First-principles data

| crystal | symmetry | system | theory | volume [Å³/atom] | experiment |
|---|---|---|---|---|---|
| Sr3Ru8Ge8 | C222, No. 21 | spin-unpolarized | DFT-r2SCAN | 21.4 | - |
| NaMo2O4 | P-1, No. 2 | - | r2SCAN+rVV10 | 12.0 | - |
| Nb7B4C4 | Immm, No. 71 | - | DFT-r2SCAN | 10.9 | volume 10.91 Å³/atom (diffraction) |
| Nb3Ni2Os7 | P4/mmm, No. 123 | - | DFT-r2SCAN | 14.3 | - |
| La3FeGe5 | C2/m, No. 12 | - | DFT-r2SCAN | 23.4 | - |
| KBeAsO4 | P63 | - | DFT-r2SCAN | 13.4 | - |
| K3NaW2Tc2O12 | R-3m, No. 166 | - | r2SCAN+rVV10 | 11.9 | - |
| tetragonal caesium superoxide | - | - | DFT-r2SCAN | 23.1 | volume 24.55 Å³/atom (diffraction) |
| CaBeSiO4 | P21/c | - | DFT-r2SCAN | 10.7 | - |
| potassium magnesium hydride | Pm-3m, No. 221 | - | DFT-HSE06 | 12.8 | volume 13.04 Å³/atom (diffraction) |
| ZrIr | Pnma, No. 62 | - | DFT-r2SCAN | 18.4 | ZrIr (Pm-3m): volume 18.26 Å³/atom (diffraction) |
| LuHO | P4/nmm | - | vdW-DF-cx | 12.5 | - |
| KNaPt3Cu | R3m, No. 160 | - | DFT-r2SCAN | 18.0 | - |
| Ba2LuBiO6 | Fm-3m, No. 225 | - | r2SCAN+rVV10 | 15.4 | - |
| BeMnF4 | Pnma, No. 62 | - | r2SCAN+U | 12.2 | - |
| Pd3Pt4Cu4 | R-3m | - | DFT-r2SCAN | 14.0 | - |